When Co2ZrGe2 (I4/mmm) (biaxially strained by -1.6% in the (110) plane) is calculated with r²SCAN+rVV10, the volume per atom is 14.0 Å3/atom.
We ran HSE03 on La4CS2 (Cmmm) and found that its volume per atom is 27.7 Å3/atom.
When Sr2Ni2In3Sn3 (C2) is calculated with HSEsol, the volume per atom is 23.5 Å3/atom.
When CuSn (P6/mmm) is calculated with MACE-MPA-0 (machine-learned potential), the volume per atom is 19.9 Å3/atom. In experiments on CuSn (P63/mmc), the volume is 19.33 Å³/atom (diffraction).
We ran r²SCAN+D3(BJ) on Ti2SiO (R3m) and found that its volume per atom is 12.0 Å3/atom.
We ran PBEsol on LaHfNO2 (I212121) and found that its volume per atom is 13.7 Å3/atom.
When TiZrSSe3 (P3m1) is calculated with r²SCAN+D3(BJ), the volume per atom is 23.1 Å3/atom.
We ran r2SCAN on TiRh5 (Cmmm) (-2% strain applied along the [001] axis) and found that its volume per atom is 13.8 Å3/atom.
We ran HSEsol+SOC on Zn2Pb2Bi3As (C2) and found that its volume per atom is 32.7 Å3/atom.
When A15 Nb3Pt is calculated with r2SCAN, the volume per atom is 17.3 Å3/atom. In experiments on it, the volume is 17.13 Å³/atom (diffraction).
When In2PbBr2I2 (C2/m) is calculated with r2SCAN, the volume per atom is 39.1 Å3/atom.
When Sn2CGe (P3m1) is calculated with r²SCAN+SOC, the volume per atom is 22.0 Å3/atom.